{"compound": "MnC18N5H16O4", "space_group": "P-1", "system": "+1.5% uniaxial strain along [001]", "method": "r2SCAN+SOC", "net magnetic moment μ [μB per atom]": 0.09}
{"compound": "CoNi2Al", "space_group": "P4/mmm", "method": "HSE", "remark": "doubtful: it includes the strain energy of another functional's geometry", "formation enthalpy [eV atom⁻¹]": -0.40}
{"compound": "Zn4S2SeTe", "space_group": "Pm", "method": "evGW0@r2SCAN", "calculated min. direct gap [eV]": 2.060}
{"compound": "GeSe", "space_group": "P6_3/mmc", "method": "r²SCAN", "density of electronic states g(E) within roughly 0.2 eV on either side of the Fermi level [states/eV per atom]": 0.129}
{"compound": "C3H5NTe2", "space_group": "P-1", "method": "HSE06+D3(BJ)", "remark": "without LO-TO splitting", "highest Γ-point phonon frequency [cm⁻¹]": 3263}
{"compound": "Sb3AsSeS2", "space_group": "Cm", "system": "on the lattice of Tl3AsSeS2", "method": "rev-vdW-DF2", "density of electronic states g(E) within roughly 0.2 eV on either side of the Fermi level [states/eV per atom]": 0.220}
{"compound": "Rh4Ga3Ge", "space_group": "R3", "method": "MACE-MPA-0 (machine-learned potential)", "remark": "without LO-TO splitting", "highest Γ-point phonon frequency [cm⁻¹]": 235}
{"compound": "Pb2AlBiO6", "space_group": "Fm-3m", "system": "on the lattice of Ba2AlBiO6", "method": "HSE", "mean nearest-neighbor separation [Å]": 2.151, "⟨dNN⟩ (Pb site, 12-fold coordination) [Å]": 2.865}
{"compound": "L10 PtMn", "system": "+0.75% uniaxial strain along [100]", "method": "GGA-PBEsol", "remark": "doubtful: the run may have ended in a false, metastable or unconverged electronic or spin state", "c-axis length [Å]": 3.680, "experiment": "unstrained PtMn (P4/mmm): c = 3.67 Å (powder)"}
{"compound": "RhCoAl2", "space_group": "Fm-3m", "method": "GGA-PBEsol", "atomic volume [Å³/atom]": 12.3}
{"compound": "pseudobrookite MgTi2O5", "system": "+1.6% biaxial strain in the (010) plane, other dimensions held", "method": "GFN1-xTB (tight binding)", "remark": "doubtful", "me* [m0]": 2.38}
{"compound": "BaNiCu2", "space_group": "R3m", "system": "+1% biaxial strain in the (0001) plane", "method": "HSE", "calculated VBM–CBM gap [eV]": 0.00}